Calculated properties

At the DFT (LDA) level, B2 TiRu (+3% strain applied along the [001] axis) shows a density of states N(E) averaged over approximately E<sub>F</sub> ± 0.2 eV of 0.273 states/eV per atom, a Fermi velocity averaged over the Fermi surface of 6.584 10⁵ m/s and a σ (uniaxial, tension positive) of 10.26 GPa.

At the rev-vdW-DF2 level, mercury sulfide (space group Cmcm) shows a heat of formation of 0.01 eV atom⁻¹. When HgS (phase not stated) is measured, the formation enthalpy is -58.2 kJ/mol (298 K).

At the DFT-r2SCAN level, CsAsF6 (space group R-3) shows a density ρ of 3.937 g cm⁻³, a mean nearest-neighbor separation of 1.915 angstrom, an a of 7.708 angstrom, a unit-cell parameter c of 7.914 angstrom and an average of the 12 shortest interatomic distances from the Cs site of 3.198 angstrom. Experimentally, CsAsF6 (R-3) has a = 7.723 Å (single crystal, single-crystal X-ray diffraction).

At the rev-vdW-DF2 level, GeBi<sub>2</sub>Te<sub>4</sub> (space group R-3m) (+1% (0001) biaxial strain) shows a calculated E<sub>g</sub> (direct) of 0.448 eV. As measured, unstrained GeBi2Te4 (R-3m) has a band gap of 0.2 eV.

At the DFT-PBE level, gamma-vanadium dihydride (space group Fm-3m) shows a density ρ of 4.712 g cm⁻³, a mean nearest-neighbor separation of 1.823 angstrom, an a of 4.211 angstrom and an average of the 8 shortest interatomic distances from the V site of 1.823 angstrom. When it is measured, the density is 4.55 g/cm³ and a = 4.24 Å (γ, fcc dihydride).

According to DFT-PBE, Cu3Au-type PtNi<sub>3</sub> has a density of states N(E) averaged over approximately E<sub>F</sub> ± 0.2 eV of 1.635 states/eV per atom, a Fermi velocity averaged over the Fermi surface of 2.508 10⁵ m/s, a degree of spin polarisation around E<sub>F</sub> of -67.39 %, a Voigt–Reuss–Hill shear modulus of 90.83 GPa, a polycrystalline Young's modulus (Hill) of 237.3 GPa and an elastic stiffness c11 of 282.4 GPa.

At the DFT-PBE level, Si<sub>4</sub>GeC<sub>3</sub> (space group P-43m) (-0.5% strain applied along the [111] axis) shows a calculated band-gap energy of 0.00 eV.

According to DFT-PBEsol, magnesium cadmium zinc oxide (Mg<sub>2</sub>CdZnO<sub>4</sub>) (space group P4/mmm) (-2% (110) biaxial strain) has a volume of 10.4 A^3/atom.

According to DFT-r2SCAN, Al<sub>2</sub>PAs (space group R-3m) has a heat of formation of -0.32 eV atom⁻¹.

At the PET-OMat-S (machine-learned potential) level, a two-dimensional crystal of SnGeSSe (+1% uniaxial strain along the shortest lattice vector) shows a strain energy E<sub>s</sub> of 0.261 meV per atom and an in-plane uniaxial stress (+ tensile, − compressive) of 0.377 N/m.

At the DFT (LDA) level, Si<sub>7</sub>C<sub>4</sub>Ge<sub>3</sub> (space group R3m) (P = 1.5 GPa) shows a density of states N(E) averaged over approximately E<sub>F</sub> ± 0.4 eV of 0.238 states/eV per atom.

According to DFT-PBE, Zr<sub>4</sub>Mn<sub>2</sub>In<sub>5</sub> intermetallic (space group P2/m) has a maximum spin magnetic moment on a single atom of 1.620 μB.

At the GFN1-xTB (tight binding) level, zirconium titanium oxide (ZrTi<sub>3</sub>O<sub>8</sub>) (space group C222) (-1.2% (100) biaxial strain) (remark: doubtful) shows a harmonic mean of the directional hole effective masses of 3.507 m0.

At the DFT-PBEsol level, BaSrRuSnO₆ (space group #82) (remark: doubtful: it includes the strain energy of another functional's geometry) shows a heat of formation of -2.03 eV atom⁻¹.

According to DFT-PBEsol, cadmium magnesium telluride (CdMgTe<sub>2</sub>) (space group P3m1) (+1.6% (0001) biaxial strain) has a strain along the (0001) plane normal of -1.347 %.

At the DFT-PBEsol level, CrFeAl2Ge2 (space group P-4m2) (+2% biaxial strain in the (100) plane) shows a magnetic moment per atom of 0.49 μB/atom.

According to HSE06@PBE, KBiHf2O6 (space group Pmm2) (-3% uniaxial strain along [010]) has a calculated E<sub>g</sub> (direct) of 5.052 eV.

According to PET-OMat-S (machine-learned potential), cobalt platinum silicide (Co<sub>3</sub>PtSi<sub>4</sub>) (space group R3) has a heat of formation of -0.52 eV atom⁻¹.

According to PBE+D3(BJ), PtSSe (space group C2/m) (-1% strain applied along the [001] axis) has a volume of 18.8 A^3/atom.

According to rVV10, B<sub>2</sub>NP (space group P-6m2) has a volume of 12.8 A^3/atom.

According to rSCAN, AlB2-type yttrium diboride (space group P6/mmm) has a volume of 12.1 A^3/atom. Experiment gives it a volume of 11.98 Å³/atom (diffraction).

According to DFT-PBEsol, calcium silver arsenide (CaAgAs) (space group P6<sub>3</sub>/mmc) has a volume of 21.7 A^3/atom. As measured, CaAgAs (P-62m) has a volume of 21.32 Å³/atom (diffraction).

At the DFT-PBEsol level, titanium cobalt germanide (TiCo<sub>6</sub>Ge<sub>6</sub>) (space group P6/mmm) (-1.5% (0001) biaxial strain) shows a strain along the (0001) plane normal of 0.852 %.

According to DFT-PBEsol, B1 zinc oxide (-0.8% (001) biaxial strain) has a density ρ of 6.967 g cm⁻³, a mean nearest-neighbor separation of 2.120 angstrom, a shortest O–neighbor distance in the first coordination shell of 2.120 angstrom, a maximum first-shell bond length around oxygen of 2.158 angstrom and a strain along the (001) plane normal of 0.973 %. When unstrained ZnO (rock salt, Fm-3m) is measured, the density is 6.91 g/cm³.